## TiNbGe4 (space group F222, #22)
DFT-PBE results
a: 5.053 Å
cell parameter along the b axis: 8.700 Å
c-axis length: 8.886 Å
density ρ: 7.333 g/cc
nearest-neighbor distance averaged over all atoms: 2.650 Å
smallest interatomic separation: 2.643 Å

## rutile GeO2 (space group P42/mnm), (100) surface, 6.7 Å film
DFT-PBE results
calculated energy band gap: 2.2 eV
experiment: bulk GeO2 (rutile, P42/mnm): band gap 4.68 eV (10 K, optical absorption)

## Ba2LaCu2TaO8 (space group P4/mmm, #123), neutral Vac_{Ba} defect, supercell size: 28 atoms
DFT-PBE results
density of electronic states g(E) within roughly 0.4 eV on either side of the Fermi level: 0.395 states/eV per atom

## diindium trioxide (010) (space group Pbcn, #60), thickness t = 11.0 Å
DFT-PBEsol results
valence band maximum below the vacuum level: 6.5 eV
experiment: In2O3 (Ia-3): ionisation energy 8.15 eV

## LaScTaNbO8 (space group I-4)
DFT-PBE results
remark: doubtful: it includes the strain energy of another functional's geometry
mixing energy relative to LaScTa2O8 and LaScNb2O8 in the I-4 structure: -1.126 meV/atom

## ditantalum pentoxide (010) (space group Cmmm, #65), thickness t = 13.0 Å
DFT-PBEsol results
valence band maximum below the vacuum level: 5.6 eV

## In2PSb (space group P-4m2, #115), neutral In_{P} defect, relative to the pure elements, supercell of 32 atoms
DFT (r2SCAN) results
remark: doubtful: it includes the strain energy of another functional's geometry
formation enthalpy: 2.2 eV

## SnPtS2Se2 (space group Imm2, #44)
r²SCAN+D3(BJ) results
VRH shear modulus G: 29.91 GPa
VRH Young's modulus: 74.15 GPa
Hill-averaged Poisson ratio: 0.240

## Ta2NbWCo12 (space group I4/mmm, #139)
MACE-MPA-0 (machine-learned potential) results
VRH shear modulus G: 124.5 GPa
VRH Young's modulus: 318.1 GPa
ω_max(Γ) of the simulation cell: 266.9 cm^-1
mixing energy relative to TaNbCo6 and TaWCo6 in the P4/mmm structure: -3.233 meV/atom
Hill-averaged Poisson ratio: 0.278
aggregate compressional wave velocity VP: 5.914 km/s

## yttrium orthoniobate (space group P21, #4)
MACE-MPA-0 (machine-learned potential) results
V/N: 13 A^3/atom
experiment: YNbO4 (C2/c): volume 12.36 Å³/atom (diffraction)

## Ca2TiSnO6 (space group I4/m, #87)
LDA+U results
remark: doubtful
harmonic average of the effective mass of holes over crystal directions: 2.197 m_0

## AlIn3B2P2As4 (space group C2, #5)
MACE-MPA-0+D3(BJ) (machine-learned potential) results
V/N: 21 A^3/atom

## monoclinic ZrO2 (space group P21/c), (010) surface, 5.2 Å film
DFT-PBE results
conduction band minimum below the vacuum level: 1.7 eV
experiment: ZrO2 (phase not stated): electron affinity 2.07 eV

## ZrSiN2F2, (010)-oriented film, approximately 7 Å thick, indexed in the ordered unit cell, with H on the outermost F sites
DFT (LDA) results
calculated Eg^dir: 2.531 eV

## CaMg2Bi2 (space group P-3m1), (11-20) surface, 9.6 Å film
hybrid DFT (HSE06) results
conduction band minimum below the vacuum level: 3.3 eV

## alpha-tin(II) oxide, isolated sheet, 1 monolayer
DFT (LDA) results
remark: doubtful: it includes the strain energy of another functional's geometry
E_f: -1.5 eV atom⁻¹